| compound | space group | functional | result | experiment |
|---|---|---|---|---|
| TiBiO3Cl | C2/m, No. 12 | r2SCAN+rVV10 shifted to the HSE06 gap | principal index of refraction at λ = 589 nm with vibration direction 35° from c 2.27; real part of the refractive index for E ∥ b at 589 nm 2.37; refractive index at 589 nm for light polarized at 17° to a 2.42 | - |
| Sr6CeO8 | Fm-3m | r2SCAN shifted to the HSE06 gap | photon energy at which the direct absorption coefficient reaches 10 μm⁻¹ 5.31 eV; absorption coefficient at 589 nm from direct transitions 0.00 per μm; η_max of an ideal 0.5 μm thick solar cell (direct transitions only) 0.0 % | - |
| Ti2Sc2Sb2N | I4/mmm, No. 139 | r²SCAN | scandium 3d density of states at the Fermi energy per eV per scandium atom 0.71; titanium 3d density of states at the Fermi energy per eV per titanium atom 0.70; antimony 5s density of states at the Fermi energy per eV per antimony atom 0.008; antimony 5p density of states at the Fermi energy per eV per antimony atom 0.13; nitrogen 2p density of states at the Fermi energy per eV per nitrogen atom 0.074 | - |
| NiP2O7 | R-3, No. 148 | r2SCAN+U | m* of holes parallel to the (001) plane 3.8 m0; hole eff. mass (c direction) 4.3 m0 | - |
| Mn-Pt-Ga compound MnPtGa | P-62m, No. 189 | r²SCAN | mean atomic volume 15.1 Å³/atom | MnPtGa (P63/mmc): volume 15.08 Å³/atom (diffraction) |
| Sr-Ca-Pd compound SrCa2Pd | Cmcm, No. 63 | r²SCAN | reflectivity for light of wavelength 450 nm 47 %; reflectivity for light of wavelength 550 nm 64 %; reflectivity for light of wavelength 633 nm 70 %; reflectivity for light of wavelength 650 nm 70 % | - |
| EuZn5 | P6/mmm | r²SCAN | density of states at the Fermi energy 0.43 per eV per atom | - |
| Sc3ZrRu4 | R-3m | r²SCAN | n(Sc 3d) per atom summed over filled states 1.8; scandium 3d band centre (filled states only, Fermi level at zero) -1.82 eV; n(Zr 4d) per atom summed over filled states 2.9; zirconium 4d band centre (filled states only, Fermi level at zero) -2.32 eV; n(Ru 4d) per atom summed over filled states 7.5; ruthenium 4d band centre (filled states only, Fermi level at zero) -1.79 eV | - |
| Rh-Pd-Pt compound RhPd4Pt5 | P4/mmm, No. 123 | r²SCAN | volume-normalised absorption cross-section of a small spherical particle in water over 400–700 nm 11 μm²/μm³; volume-normalised absorption cross-section of a small spherical particle in water over 700–1350 nm 2.1 μm²/μm³ | - |
| hafnium titanium germanide HfTi2Ge | Cmcm, No. 63 | r²SCAN | hafnium 5d density of states at the Fermi energy per eV per hafnium atom 0.69; titanium 3d density of states at the Fermi energy per eV per titanium atom 0.86; germanium 4s density of states at the Fermi energy per eV per germanium atom 0.007; germanium 4p density of states at the Fermi energy per eV per germanium atom 0.12 | - |
| ReRb2I2Cl4 | C2/m, No. 12 | r2SCAN+rVV10 | rubidium electric field gradient (Vzz) 1.12 ×10²¹ V/m²; EFG asymmetry parameter η at the Rb site 0.29; magnitude of e²qQ/h at the Rb site 3.60 MHz; highest zero-field quadrupole resonance frequency of the Rb nuclei 1.83 MHz; rhenium electric field gradient (Vzz) 11.6 ×10²¹ V/m²; EFG asymmetry parameter η at the Re site 0.01 | - |
| potassium lanthanum uranium sulfide K4La3US8 | R-3m, No. 166 | r2SCAN+rVV10 | in-plane electron effective mass m*ab 0.67 m0; electron effective mass along c 0.83 m0 | - |